DFT results

formula & symmetry & system & experimental value & functional & remark & result \\
\hline
Ti$_{2}$CSi MAX phase & - & (0001) in-plane biaxial strain of +1% & - & PET-MAD-S 1.6 (machine-learned potential) & - & energy relative to the unstrained cell 1.945 meV/atom; mean in-plane stress, positive in tension 2.411 GPa \\
HfTi$_{2}$Al$_{4}$ & I4/mmm & - & - & PBEsol & - & lowest optical phonon at the zone centre (negative if imaginary) 99.47 cm⁻¹; resistivity from phonons at 300 K (in the basal plane) 42.57 μΩ cm; resistivity from phonons at 300 K (along c) 20.90 μΩ cm; electron-phonon coupling constant λ 0.382; electrons' mean free path at 300 K 4.392 nm \\
Ag$_{3}$Tl$_{2}$BiO$_{6}$ & C2/m & (100) biaxial strain, ε$_{∥}$ = +1.6%, ε$_{⊥}$ = 0 & - & PBEsol & - & calculated smallest direct gap 1.339 eV \\
CsAt & Pm$\bar{3}$m & - & - & r2SCAN & - & lattice constant a 4.721 Å; density 5.411 g/cm³; mean distance to the nearest neighbour 4.088 Å; mean distance from Cs to its 8 nearest neighbours 4.088 Å \\
CaYAgIn & F$\bar{4}$3m & - & - & OFR2 & - & density of states within about 0.2 eV of the Fermi level 0.515 states/eV per atom; mean Fermi velocity 5.630 10⁵ m/s \\
SiI4 & I-42m & - & SiI4 (Pa-3): volume 42.98 Å³/atom (diffraction) & r2SCAN+D3(BJ) & - & volume 43.6 Å³ per atom \\
Pb$_{4}$SnS$_{3}$Se$_{2}$ & Imm2 & (100) biaxial strain, ε$_{∥}$ = -3%, ε$_{⊥}$ = 0 & - & SevenNet-l3i5 (machine-learned potential) & - & energy relative to the unstrained cell 19.06 meV/atom; mean in-plane stress, positive in tension -3.942 GPa \\
Mg$_{2}$TiSnO$_{6}$ & R3 & - & - & rigid-ion Morse (force field) & - & bulk modulus 156 GPa \\
Nb$_{3}$V & Cmcm & - & - & PBEsol & - & phonon-limited resistivity at 300 K 31.3 μΩ cm \\
monoclinic InVO4 & C2/m & - & InVO4 (Cmcm): volume 13.53 Å³/atom (diffraction) & HSE06 & - & volume 13.8 Å³ per atom \\
GeSiC$_{2}$ & P$\bar{4}$m2 & (001) in-plane biaxial strain of +1% & - & r2SCAN & - & lattice constant a 3.188 Å; lattice constant c 4.427 Å; density 4.604 g/cm³; mean distance to the nearest neighbour 1.923 Å; shortest distance from Ge to its first shell of neighbours 1.977 Å; longest distance from Ge to its first shell of neighbours 1.977 Å \\
HfTiNi$_{6}$ & P$\bar{6}$m2 & - & - & PET-OMat-S (machine-learned potential) & - & volume 12.3 Å³ per atom \\
BaSrBiInS5 & Cmc21 & - & - & PBEsol & - & formation energy -1.30 eV per atom \\
wolframite-type InNbO$_{4}$ & - & - & - & PET-OMAD-S (machine-learned potential) & - & shear modulus (Hill average) 61.51 GPa; Young's modulus (Hill average) 164.5 GPa; Poisson's ratio (Hill average) 0.337; longitudinal speed of sound in a polycrystal 6.340 km/s; transverse speed of sound in a polycrystal 3.142 km/s; elastic Debye temperature 457.7 K \\
Na2SrMgBi2 & P-4m2 & - & - & HSE06 & - & calculated band gap 0.52 eV \\
NaCd$_{2}$GaSe$_{3}$S & Cm & - & - & PBEsol & doubtful & static dielectric constant 9.7 \\